DFT results

Cs3Ag3As2 (R-3m) by PBEsol → formation energy -0.3 eV per atom
CdSnBiSb (I2_12_12_1) by BEEF-vdW (remark: doubtful: it includes the strain energy of another functional's geometry) → formation energy 0.0 eV per atom
Nb3Co2RuSi3 (Amm2) by MACE-MPA-0 (machine-learned potential) → formation energy -0.7 eV per atom
Ag2SbTe2Se (Cmc21) by PET-OMat-S (machine-learned potential) → formation energy -0.1 eV per atom
MgCu2SiS2Se2 (Fmm2) by r²SCAN → formation energy -0.7 eV per atom
WTiO4 (Pmc2_1) by BLYP (remark: doubtful: it includes the strain energy of another functional's geometry) → formation energy -2.5 eV per atom
SbAs3N4O4 (P1) by LDA (remark: doubtful: it includes the strain energy of another functional's geometry) → formation energy -0.3 eV per atom
C40 vanadium disilicide by PBEsol → formation energy -0.6 eV per atom; vs experiment: formation enthalpy -112.4 kJ/mol, or -0.3883 eV/atom (powder, high-temperature calorimetry)
Sc5SiSe4S (C2/m) by MACE-MPA-0 (machine-learned potential) → formation energy -1.6 eV per atom
LaIr2Ga2 (P4/nmm) by BLYP (remark: doubtful: it includes the strain energy of another functional's geometry) → formation energy -0.7 eV per atom
TiTaNi2Al3Si (Pmm2) by MACE-MPA-0 (machine-learned potential) → formation energy -0.4 eV per atom
Nb2Zr2B3 (C2/m) by HSE06 → formation energy -0.6 eV per atom
W2O3I4 (C2/m), ultrathin sheet, 1 layer by HSE06 (remark: doubtful: it includes the strain energy of another functional's geometry) → formation energy -1.1 eV per atom
SrPt2ZnGe (I-4m2) by BEEF-vdW (remark: doubtful: it includes the strain energy of another functional's geometry) → formation energy -0.7 eV per atom
Mn3Fe3Co (R3m) by PBEsol (remark: not the ground state) → formation energy 0.0 eV per atom
MgZn2Se2Te (Cmc2_1) by PBEsol+D3 (remark: doubtful: it includes the strain energy of another functional's geometry) → formation energy -0.7 eV per atom
Sc4Bi2O (I4/mmm) by LDA (remark: doubtful: it includes the strain energy of another functional's geometry) → formation energy -1.5 eV per atom
CdZn4Te5 (Cm) by vdW-DF-cx (remark: doubtful: it includes the strain energy of another functional's geometry) → formation energy -0.3 eV per atom
W4AlSe8 (F-43m) by r2SCAN+D3(BJ)+SOC (remark: doubtful: it includes the strain energy of another functional's geometry) → formation energy -0.6 eV per atom
scheelite-type sodium perrhenate by r²SCAN → formation energy -1.9 eV per atom; vs experiment: formation enthalpy -1042 kJ/mol (298.15 K)
Cr2MoVN4 (P-6m2) by PBEsol → formation energy -0.8 eV per atom
Cs3KAu4 (Im-3m) by r²SCAN → formation energy -0.3 eV per atom
tricopper silicide (Cu3Si) (P6_3/mmc) by r²SCAN → formation energy -0.1 eV per atom; vs experiment: Cu3Si (phase not stated): formation enthalpy -13.6 kJ/mol
K2MgH3F (Immm) by HSE06 → formation energy -1.0 eV per atom
LaRhGe (I41md) by r2SCAN+D3(BJ)-ATM+SOC (remark: doubtful: it includes the strain energy of another functional's geometry) → formation energy -1.0 eV per atom
Cs3K2LiBi2 (R-3m) by HSE06 → formation energy -0.5 eV per atom
HfZr3Ti4As4 (Amm2) by r²SCAN → formation energy -1.1 eV per atom
Ca2Ir2InSn3 (Cm) by SOGGA (remark: doubtful: it includes the strain energy of another functional's geometry) → formation energy -0.6 eV per atom
TaNb3Pt12 (Fmm2) by PET-OMat-S (machine-learned potential) → formation energy -0.7 eV per atom
Pb2Sn2Te3S (P4/mmm) by PBEsol → formation energy -0.3 eV per atom
Ta5V2C7 (R-3m) by MACE-MPA-0 (machine-learned potential) → formation energy -0.6 eV per atom
WMoPd4 (P4/mmm) by HSE06 (remark: doubtful: it includes the strain energy of another functional's geometry) → formation energy -0.1 eV per atom